According to WC, tetragonal PdSi2Ti (P4/mmm) (under biaxial strain of -1% in the (001) plane) has a calculated band gap of 0.00 eV. According to OFR2, trigonal Au2CuSc3 (P-3m1) has a calculated band gap of 0.00 eV. According to DFT-PBEsol, W3MoO12 (I4mm) has a calculated band gap of 0.34 eV. According to HISS, ReRu2Sb (I4/mmm) has a calculated band gap of 0.00 eV. At the DFT-HSE06 level, trigonal Mo3NbSSe7 (P3m1) (under biaxial strain of +0.8% in the (0001) plane) shows a calculated band gap of 0.00 eV. At the DFT-HSE06 level, monoclinic CO6Si2 (C2) (under biaxial strain of +1% in the (001) plane) shows a calculated band gap of 8.10 eV. At the DFT-HSE06 level, monoclinic O8Pb2Zr3 (C2/m) shows a calculated band gap of 4.45 eV. At the PBEsol+DMFT level, trigonal MnNa2O8P2Sr (P-3m1) shows a calculated band gap of 5.12 eV. At the WC level, tetragonal AlMnSn (P4/nmm) (parallel spins) shows a calculated band gap of 0.00 eV. According to DFT-r2SCAN, Au3AgIn3Sb2 (I-4m2) (-3% biaxial strain in the (110) plane) has a calculated band gap of 0.00 eV. According to GW (G₀W₀@HSE06), trigonal Al2MgO6Sn (P-3m1) has a calculated band gap of 3.05 eV. At the HSE06+D3(BJ) level, monoclinic naphthalene (C10H8) (P2_1/c) shows a calculated band gap of 3.89 eV. As measured, it has an optical gap of 3.9 eV (lowest singlet exciton). According to DFT-r2SCAN, monoclinic Pt4V (C2/m) (using the VAu4 cell parameters) has a calculated band gap of 0.00 eV. At the DFT (LDA) level, tetragonal pentatantalum trisilicide (Ta5Si3) (I4/mcm) (using the Pu5Si3 cell parameters) shows a calculated band gap of 0.00 eV. As measured, unstrained Ta5Si3 (hexagonal, P63/mcm) has a band gap of 0 eV (metallic, no gap). According to B3LYP, Ca4TiSiO8 (Cmmm) has a calculated band gap of 4.73 eV. According to B1WC, monoclinic AsBrTe (C2/m) (using the TeAsI cell parameters) has a calculated band gap of 1.11 eV.